## orthorhombic TiLa2O5, (001) plane strained biaxially by +2%, remaining dimensions unchanged
PBEsol results
effective mass of electrons: 2.28 m_e

## Li2NbBiO6 (R3)
PBEsol results
hole eff. mass (directional harmonic avg.): 2.101 m_e

## TaCuAl (Amm2)
r2SCAN results
largest Ta–ligand distance in the first coordination shell: 3.092 Å

## ordered MoS1.25Se0.75 (Pm)
GW (G₀W₀@PBE) results
calculated bandgap: 1.07 eV

## CuCoCr6 (P-6m2)
PBE results
V/N: 11.6 Å³/atom

## FeK2RbO3 (C2/m)
PBE+U results
net magnetic moment μ: 0.00 μB/atom

## BiMn (P63/mmc), (0001)-plane biaxial strain: -1.2%
rVV10 results
remark: doubtful
elastic strain energy: 1.885 meV atom⁻¹

## FePt (P4/mmm), same cell size and shape as MnFe
AM05 results
net magnetic moment μ: 0.00 μB/atom
experiment: unstrained Fe0.5Pt0.5 (alloy, Fm-3m): saturation moment per atom 1.48 μB (4.2 K, magnetization)

## Al2YSc3N6 (Cm)
PBEsol results
unit-cell edge length a: 11.49 Å
cell length b: 3.480 Å
c: 7.814 Å
volumetric mass density: 3.857 g cm⁻³
mean nearest-neighbour (NN) spacing: 1.991 Å
conventional unit cell angle β: 94.52 degrees

## Nb3Hf3CN5 (P4mm)
PET-OMat-S (machine-learned potential) results
remark: without LO-TO splitting
ω_max(Γ): 581 cm-1

## La2LuTaO7 (Cmmm)
SevenNet-0+D3(BJ) (machine-learned potential) results
bulk modulus K: 139 GPa

## Al3Zr3C5 (P63/mmc)
PET-MAD-S 1.6 (machine-learned potential) results
V/N: 12.2 Å³/atom

## Ru3YSi2 (P6/mmm)
LDA results
density of states N(E) averaged over approximately EF ± 0.2 eV: 0.910 states/eV per atom

## HfSi2O6 (C222), sheared by +3.6% between the [100] and [001] axes
PBEsol results
remark: doubtful
hole eff. mass (directional harmonic avg.): 1.905 m_e

## ordered Hf0.5Ti0.5O2 (Pmc21)
PBE+U results
hole eff. mass (directional harmonic avg.): 3.247 m_e

## Sb (P63/mmc)
PET-MAD-S 1.6 (machine-learned potential) results
remark: doubtful: it includes the strain energy of another functional's geometry
relative energy E_rel (reference: Pm-3m structure): 381.5 meV atom⁻¹

## SbI3 (P-31m)
PBE+D3(BJ) results
remark: without LO-TO splitting
ω_max(Γ): 165 cm-1
experiment: SbI3 (R-3): highest zone-centre phonon 177 cm⁻¹ (powder, Au mode, dispersed in Nujol, infrared absorption)

## Ge2SiN4 (I-42d), (001)-plane biaxial strain: -1%
PBEsol results
remark: doubtful
hole eff. mass (directional harmonic avg.): 1.400 m_e

## Sr2MnS4 (I4/mmm), +3.6% biaxial strain in the (001) plane, other dimensions held
WC results
density of states N(E) averaged over approximately EF ± 0.2 eV: 0.536 states/eV per atom
spin polarization around the Fermi energy: 23.31 %
maximum local spin moment: 3.134 Bohr magnetons

## In6AsSb5 (Cm)
PBEsol results
V/N: 33.5 Å³/atom

## AgFeTiO4 (Imma)
r2SCAN results
maximum local spin moment: 4.060 Bohr magnetons

## Hg3S2Se (P3m1), P = 6 GPa
r2SCAN results
calculated bandgap: 0.00 eV

## C, 2D sheet
rSCAN results
remark: without LO-TO splitting
ω_max(Γ): 1608 cm-1

## CoP2O6 (C2/c)
PBE results
volumetric mass density: 3.389 g cm⁻³
mean nearest-neighbour (NN) spacing: 1.589 Å
unit-cell edge length a: 9.891 Å
cell length b: 8.992 Å
c: 5.048 Å
conventional unit cell angle β: 108.8 degrees

## TiCuO2 (R3m)
PBEsol results
lowest q = 0 optical phonon frequency ν_opt (minus sign if imaginary): -84.21 cm-1

## Sn2CuAg5 (Pm), [100] axis strained uniaxially by +1.5%
SevenNet-0 (machine-learned potential) results
elastic strain energy: 0.397 meV atom⁻¹
stress along the uniaxial loading direction (positive for tension): 0.441 GPa

## Zn4S3Se (P3m1), +2% uniaxial strain along [11-20]
PBEsol results
hole eff. mass (directional harmonic avg.): 0.362 m_e
elastic strain energy: 2.036 meV atom⁻¹
stress along the uniaxial loading direction (positive for tension): 1.716 GPa

## RuO4 (C2/c), P = 4 GPa
r2SCAN+D3(BJ) results
largest O–ligand distance in the first coordination shell: 1.686 Å
relative change in volume ΔV/V0: -13.48 %

## CoCu (P-3m1)
MEAM (force field) results
bulk modulus K: 178 GPa

## pyrite-type PdSe2
RPBE results
density of states N(E) averaged over approximately EF ± 0.4 eV: 0.563 states/eV per atom

## Ag2NaBr2I (P3m1)
HSE06@PBE results
calculated bandgap: 2.50 eV

## SnZrSr2O6 (P4/mmm), same cell size and shape as Ba2ZrSnO6
LDA results
calculated min. direct gap: 3.479 eV